First-principles data

According to r²SCAN+D3(BJ)-ATM, CdSiS3 [R-3, rhombohedral] has a volume of 18.8 Å3/atom. At the DFT-PBEsol level, thortveitite-type yttrium disilicate (+0.75% biaxial strain parallel to (100)) shows a volume of 13.1 Å3/atom. In experiments on unstrained Y2Si2O7 (C2/m), the volume is 12.91 Å³/atom (100 K, diffraction). At the DFT-HSE06 level, In3AlAs3Bi [R3m, rhombohedral] shows a volume of 29.3 Å3/atom. According to optPBE-vdW, ScAgSSe [Cm, monoclinic] (-2% biaxial strain parallel to (010)) has a volume of 20.8 Å3/atom. According to DFT-PBEsol, MoAu6Zn [P4/mmm] has a volume of 16.6 Å3/atom. According to DFT-r2SCAN, TaW3Mo4 [Pmmm, orthorhombic] (-0.75% biaxial strain parallel to (100)) has a volume of 15.8 Å3/atom. According to MS-B86bl, Y4In3GaSe2 [Pm, monoclinic] has a volume of 25.1 Å3/atom. According to SevenNet-l3i5 (machine-learned potential), Al4Nb7Mo [I4/mmm] (remark: doubtful: it relaxed to a cell whose proportions differ from the given one's by over 8%) has a volume of 17.3 Å3/atom.